r2SCAN+DMFT at 600 K with a fixed double counting, paramagnetic predicts that orthorhombic Y12Fe2Ni2CuPb [Immm, no. 71] (double counting: fixed, bands: r2scan, kelvin: 600) has a DMFT spectral gap in the paramagnetic state of 0.0 eV, a correlation-induced mass enhancement calculated with DMFT of 1.19, a coefficient of the T-linear electronic heat capacity per formula unit in DMFT of 27.9 mJ/(mol K²), a maximum single-axis long-lived local moment of the paramagnetic phase from DMFT of 0.48 μ_B and a largest equal-time local moment ⟨m_z²⟩^(1/2) from dynamical mean-field theory (DMFT) of 1.83 μ_B.
r2SCAN+rVV10 predicts that orthorhombic Fr5Sr3PtBi3 [Pmn21, no. 31] has a shear modulus of elasticity of 9 GPa and a Young's modulus (Y) of 22 GPa.
r2SCAN+U+rVV10 gives monoclinic FeScSb2O6 [Pc, no. 7] a density ρ of 5.24 g cm⁻³ and an energy above the convex hull of competing phases of 33 meV atom⁻¹.
r2SCAN+rVV10 predicts that Zn3O2S [Pmc21] has a density ρ of 5.20 g cm⁻³, an energy above the convex hull of competing phases of 63 meV atom⁻¹ and an atomisation energy per atom of 3.68 eV/atom.
r2SCAN meta-GGA predicts that orthorhombic LiAg2VO4 [C2221, no. 20] has an average volume per atom of 13.6 A^3/atom.
r2SCAN meta-GGA predicts that the (01-15) surface plane of rhombohedral Zr2Re3Zn [R-3m, no. 166] has a work function Φ of 4.27 eV.
HSE06 hybrid DFT gives Rb2PdCr2Te4 [Fddd] a calculated Eg of 1.26 eV.
r2SCAN meta-GGA gives orthorhombic Pt3Ga2As [Pnma, no. 62] a bulk modulus B0 of 156 GPa.
r2SCAN meta-GGA gives tetragonal Hf2B [I4/mcm, no. 140] an average volume per atom of 15.8 A^3/atom.
r2SCAN+rVV10 gives tetragonal HgBeTe2 [I-42d, no. 122] a density ρ of 6.97 g cm⁻³, an energy above the convex hull of competing phases of 13 meV atom⁻¹ and an atomisation energy per atom of 2.71 eV/atom.
r2SCAN+rVV10 predicts that the (110) surface plane of tetragonal Ga2GeS [I-42d, no. 122] has an ionization potential (IP) of 5.14 eV.
r2SCAN+rVV10 predicts that rhombohedral BiCrO3 [R3c, no. 161] has a maximum on-site magnetic moment of 2.35 μ_B, a spontaneous magnetization of 0.00 T and a magnetic energy difference ΔE = E_other − EFM (lowest-energy other order) of -27 meV per magnetic atom. As measured, BiCrO3 (C2/c) has a saturation moment per atom of 0.01 μB (in a saturating field, approximate weak net moment of antiferromagnet, below 120 K). As measured, BiCrO3 (monoclinic distorted perovskite, C2/c) has an ordered moment of 2.55 μB (powder, for Cr, neutron diffraction).